Crystal, Space group, measured, Functional, Remark, Calculated band gap Eg [eV]
potassium hexafluorotantalate(V), Fm-3m, -, an optimally tuned hybrid with spin-orbit coupling, -, 12.92
Zr2PbBaO6, R3, -, hybrid DFT (HSE06), -, 4.87
TlCs5Po2S, Amm2, -, optB86b-vdW, -, 1.53
BiLiCs2, Cmcm, -, HSEsol, -, 1.07
RbAuSe, Pmma, -, r2SCAN+rVV10, -, 1.46
RhAsS, P213, RhAsS (phase not stated): band gap 1.2 eV, hybrid DFT (HSE06), -, 1.92
Pt2PdCs2Se4, Fmmm, -, hybrid DFT (HSE06), -, 1.60
WAsTe, R-3m, -, hybrid DFT (HSE06), -, 0.95
As2SeS2, P21/c, "As2SeS2 (amorphous): optical gap 1.79 eV (298 K, glass; edge at 15% transmission, 0.178 cm thick (absorption about 8 cm-1), optical transmission)", hybrid DFT (HSE06), -, 2.47
Sc4BiO4Br, Imma, -, DFT (r2SCAN), -, 0.90
Mg3Er2Sb4, P-3m1, -, hybrid DFT (HSE06), 4f levels left out, 0.49
TlNa5O4, Pmmn, -, DFT (r2SCAN), -, 1.69
LiNaCl2, I41/amd, -, r2SCAN0, -, 8.19
V2MnF6, P42/mnm, -, r2SCAN+U, -, 2.13
Tl3NbSe4, I-43m, -, HSEsol, -, 2.55
YAgTe2, P3m1, -, hybrid DFT (HSE06), -, 1.79
BaGe2P2, P42mc, -, hybrid DFT (HSE06), -, 1.25
Zn3YN3, R3m, -, hybrid DFT (HSE06), -, 1.80
CsCuCl5, C2/c, -, DFT-PBE, -, 0.61
SnHfO4, Cmmm, -, hybrid DFT (HSE06), -, 4.15
2H-WSeS, P63mc, "WSeS (P3m1): optical gap 1.9 eV (film, 1 layer, 0 K, photoluminescence)", hybrid DFT (HSE06), -, 1.46
In3GaBr4, Pmm2, -, hybrid DFT (HSE06), -, 1.12
ScNb3S6, P6322, -, DFT (r2SCAN), -, 0.37
MgLiBN2, I-4m2, -, DFT (r2SCAN), -, 2.97